Computed values

1. Ba1 Nb1 O6 Sc1 Sr1 (P4/nmm, No. 129), uniaxially strained by -3.6% along [110], zero transverse strain: PBE (remark: doubtful) strain energy per atom 19.48 meV/atom
2. Al2 Ga2 La1 (P-3m1, No. 164): WC density of states N(E) averaged over approximately EF ± 0.2 eV 0.504 states/eV per atom
3. Pb2SSe (P3m1): TASK mh* (harmonic average over directions) 0.305 m_e
4. Au1 Cu1 Pd1 (P2/m, No. 10), +2.4% shear deformation between [100] and [010]: PBE Fermi-level density of states 0.330 states/eV per atom
5. ordered Si0.5Ge0.5O2 (P2_1, No. 4), (001) plane strained biaxially by +1.5%: PBE (remark: doubtful) mh* (harmonic average over directions) 3.138 m_e
6. Ca2 O6 Sn1 Ti1 (P4/mmm, No. 123): PW91 calculated lowest direct band-gap energy E_dir 2.433 eV
7. ordered RuGe0.25Sn0.75 (R3, No. 146): PET-MAD-S 1.6 (machine-learned potential) V/N 16.6 Å³/atom
8. B2O3 (R-3c), +1% biaxial strain in the (0001) plane: r2SCAN+rVV10 (remark: doubtful) mh* (harmonic average over directions) 1.907 m_e
9. Br1 Sb1 Si1 (P3m1, No. 156): LDA V/N 25.4 Å³/atom
10. ordered MoSe0.5Te1.5 (P3m1, No. 156), [0001] axis strained uniaxially by -2%: rVV10 average strain perpendicular to the loading direction 0.212 %
11. C1 Ge1 Si1 Sn1 (Pmm2, No. 25): PBEsol lattice constant a 3.145 Å, unit-cell edge length b 4.047 Å, lattice constant c 5.639 Å, density 5.354 g/cc, ⟨dNN⟩ 2.107 Å
12. CoCuGeSi (Pmc21), +2.4% uniaxial strain along [010]: PBEsol lattice constant a 3.377 Å, unit-cell edge length b 5.868 Å, lattice constant c 5.269 Å, density 7.100 g/cc, ⟨dNN⟩ 2.311 Å, d_min(Ge–first shell) 2.338 Å
13. bismuth dioxide (P4_2/mnm, No. 136), pressurized to 2 GPa: LDA V/N 14.9 Å³/atom [experiment: BiO2 (P21/m) at ambient pressure: volume = 23.80 Å³/atom (298 K, diffraction)]
14. Ba1 La1 Li1 O6 Te1 (F-43m, No. 216): SevenNet-l3i5 (machine-learned potential) V/N 13.2 Å³/atom
15. Ga3 Zn5 (R-3m, No. 166): PET-OMAD-S (machine-learned potential) heat of formation 0.04 eV atom⁻¹
16. Ga2 In1 P3 (Cm, No. 8), uniaxially strained by +2.25% along [100], zero transverse strain: PET-MAD-S 1.6 (machine-learned potential) strain energy per atom 4.652 meV/atom, σ (uniaxial, tension positive) 2.980 GPa
17. Ti3Zn (Pmm2), -0.75% biaxial strain in the (001) plane: PBEsol density of states N(E) averaged over approximately EF ± 0.2 eV 1.044 states/eV per atom, mean carrier speed at the Fermi energy 1.545 10⁵ m/s, strain energy per atom 1.674 meV/atom, average in-plane stress (σxx + σyy)/2 (tensile > 0) -1.502 GPa
18. delafossite CuInO2 (R-3m), +1.6% biaxial strain in the (11-20) plane, other dimensions held: PBEsol strain energy per atom 7.225 meV/atom, average in-plane stress (σxx + σyy)/2 (tensile > 0) 5.405 GPa
19. LaS (Fm-3m), on the lattice of LaSe: MACE-MPA-0 (machine-learned potential) bulk modulus K 47 GPa [experiment: unstrained LaS (Fm-3m): bulk modulus = 89 GPa (powder, synchrotron X-ray diffraction in a diamond anvil cell)]
20. Al3 Ga1 In2 N6 (Cm, No. 8): LDA V/N 11.9 Å³/atom
21. Au1 In4 (C2/m, No. 12), (100) plane strained biaxially by +2%: PBEsol lattice constant a 5.974 Å, unit-cell edge length b 3.623 Å, lattice constant c 11.29 Å, density 9.026 g/cc, ⟨dNN⟩ 2.942 Å, d_min(Au–first shell) 2.807 Å
22. HfWO4 (Pc), +3% uniaxial strain along [001]: PBEsol lattice constant a 4.994 Å, unit-cell edge length b 4.935 Å, lattice constant c 5.455 Å, density 10.81 g/cc, ⟨dNN⟩ 2.039 Å, d_min(W–first shell) 1.972 Å
23. Al2 N1 P1 (R3m, No. 160): PBEsol modulus of rigidity (Hill average) 53.86 GPa, Hill-averaged Young's modulus 139.4 GPa, elastic modulus C11 180.3 GPa, elastic modulus C12 63.30 GPa, elastic modulus C13 68.58 GPa, elastic modulus C33 272.0 GPa
24. magnesium tin nitride (P3m1, No. 156): PBE bulk modulus K 113 GPa